1. AlGeTe<sub>3</sub> in No. 148: r2SCAN+D4 lowest optical phonon frequency at Γ 67 1/cm, highest phonon frequency at Γ with the non-analytical term correction 303 1/cm, cross-plane static permittivity ε<sub>s</sub> 6.78
2. MgAl<sub>2</sub>Ge<sub>2</sub> in No. 164: r2SCAN, from the optical spectrum ħω_p (Drude) 1.51 eV
3. Cu<sub>3</sub>GaTe<sub>4</sub> in No. 31: Boltzmann equation in r2SCAN+rVV10 off-diagonal share of the lattice thermal conductivity at room temperature from r2SCAN Boltzmann transport 1.35 %, mean phonon Γ/ω at room temperature (r2SCAN BTE) 1.09 %
4. InAsSe in Cmc21: r2SCAN+rVV10 G-modulus 7 GPa, Young's modulus 19 GPa
5. dithallium tritelluride (Tl<sub>2</sub>Te<sub>3</sub>) in No. 15: DFT-HSE06 calculated energy gap 1.13 eV; vs measured: band gap = 0.7 eV (single crystal, conductivity and Hall effect)
6. BiTiNbO<sub>6</sub> in No. 1: DFT-HSE06 calculated energy gap 3.73 eV
7. Cr<sub>5</sub>S<sub>8</sub> in No. 12: r2SCAN, harmonic lowest zone-centre optical mode frequency calculated with r2SCAN (negative if imaginary) 140 1/cm, r2SCAN maximum zone-center phonon frequency without the nonanalytic correction 368 1/cm, lowest wavenumber of the cell-doubling phonons calculated with r2SCAN (negative if imaginary) 73 1/cm, r2SCAN imaginary soft-mode frequency (most negative value, 0 if none) 0 1/cm, upper limit of the r2SCAN phonon spectrum 375 1/cm, avg. phonon freq. (DFT, r2SCAN) 248 1/cm
8. La5In2Te2 in Cmce: r2SCAN+rVV10 V/N 33.2 Å³/atom